Computed values

In2AlGaO6 (Cm, monoclinic) (-0.8% (001) biaxial strain) was studied in PET-OMAD-S (machine-learned potential), where its mean atomic volume equals 11.3 Å3/atom. Within PBE, LuNi2B (P6222, hexagonal) is found to have a maximum local spin moment of 0.000 μB. Hg4SeTe3 (R3m, rhombohedral) was studied in PBE, where its mean atomic volume equals 35.4 Å3/atom. NaLaTi2O6 (Amm2) was studied in PBEsol, where its unit cell dimension a equals 7.792 Å, its unit-cell parameter b equals 5.446 Å, its c-axis lattice parameter equals 5.446 Å, its ρ_calc equals 5.082 g/cm³ and its avg. NN distance r_NN equals 2.074 Å. WMoN2 (P-3m1, trigonal) (uniaxially strained by +1% along [0001]) was studied in PBE, where its unit cell dimension a equals 2.850 Å, its c-axis lattice parameter equals 5.809 Å, its ρ_calc equals 12.51 g/cm³, its avg. NN distance r_NN equals 2.192 Å, its shortest Mo nearest-neighbour distance equals 2.200 Å and its longest Mo–neighbour distance in the first coordination sphere equals 2.200 Å. Ag2HfMoF12 (Cmmm) (-2% uniaxial strain along [010]) was studied in rev-vdW-DF2, where its unit cell dimension a equals 7.254 Å, its unit-cell parameter b equals 7.125 Å, its c-axis lattice parameter equals 9.547 Å, its ρ_calc equals 4.833 g/cm³, its avg. NN distance r_NN equals 1.974 Å and its shortest Ag nearest-neighbour distance equals 2.277 Å. MgCdZn2O4 (Amm2, orthorhombic) (+1.2% (001) biaxial strain) was studied in PBE, where its mean atomic volume equals 14.2 Å3/atom. LaIrGe (I41md, tetragonal) was studied in vdW-DF-cx, where its mean atomic volume equals 22.5 Å3/atom. epsilon-titanium dihydride (biaxially strained by +1% in the (110) plane, cell otherwise fixed) was studied in PET-OMat-S (machine-learned potential), where its lowest optical phonon frequency at Γ (imaginary shown as negative) equals 1020 cm-1. Sc7InN8 (P2/m) (-1.2% uniaxial strain along [001]) was studied in PET-OMAD-S (machine-learned potential), where its mean atomic volume equals 11.2 Å3/atom. Within HSE06@PBE, In2GaAl3P6 (Cm, monoclinic) (uniaxially strained by +1% along [010]) is found to have a theoretical minimum direct band gap of 2.340 eV. InGaO3 (R3c, rhombohedral) was studied in r2SCAN, where its effective mass of electrons equals 0.21 m_e. A sheet of Mo3SnTe8 (-1.2% biaxial strain in its plane) was studied in LDA (remark: doubtful), where its work function equals 4.73 eV. La2TiAlSe6 (P4/mmm, tetragonal) was studied in r2SCAN (remark: doubtful: it includes the strain energy of another functional's geometry), where its E_f equals -1.43 eV/atom. A two-dimensional (2D) nanosheet of Bi2S3 (bismuth(III) sulfide) (both in-plane lattice constants changed by +1.2%) was studied in PBEsol, where its CBM depth below vacuum equals 5.51 eV. Within r2SCAN, AlB2-type titanium diboride (P6/mmm, hexagonal) is found to have a mean atomic volume of 8.5 Å3/atom. In experiments on it, the volume is 8.59 Å³/atom (diffraction). Within PET-MAD-S 1.6 (machine-learned potential), MoSeTe (Imm2, orthorhombic) (ordered Imm2 structure with 55% unlike-atom pairs) (remark: doubtful: it includes the strain energy of another functional's geometry) is found to have an E_f of -0.51 eV/atom. YAlO3 (yttrium orthoaluminate) (Imma, orthorhombic) (biaxially strained by +2% in the (001) plane, cell otherwise fixed) was studied in MACE-MPA-0 (machine-learned potential), where its energy relative to the unstrained structure equals 9.824 meV atom⁻¹ and its mean in-plane stress (negative in compression) equals 7.237 GPa. Co3Cu4Ti (P3m1, trigonal) was studied in PBEsol, where its electronic density of states near the Fermi level (within about 0.2 eV) equals 0.712 states/eV per atom, its DOS spin polarization near E_F equals -41.84 % and its maximum local spin moment equals 1.585 μB. Within SevenNet-0 (machine-learned potential), HfZrMo2N4 (Pmm2, orthorhombic) is found to have a mean atomic volume of 11.1 Å3/atom. Ta2O5 (Cmmm) (+1% biaxial strain in the (100) plane) was studied in r²SCAN+rVV10 (remark: doubtful), where its effective mass of electrons equals 0.43 m_e. Within HSE06, InAlMgO4 (R3m, rhombohedral) is found to have a theoretical minimum direct band gap of 4.262 eV. Within PBE, CdHfBi2 (R-3m, rhombohedral) (remark: without LO-TO splitting) is found to have a highest phonon wavenumber at q = 0 (without LO–TO splitting) of 137 cm-1. Within MACE-MPA-0 (machine-learned potential), Zr2SnO3 (P-6m2, hexagonal) (remark: doubtful: it relaxed to a cell whose proportions differ from the given one's by over 8%) is found to have a mean atomic volume of 17.2 Å3/atom.